First-principles data

DFT-LDA run on CoLaSi (1 0 0) surface in P4/nmm, No. 129, 6.0 Å thick film finished: E_vac − EF = 3.13 eV; vs measured: CoLaSi (P4/nmm): work function = 2.7 eV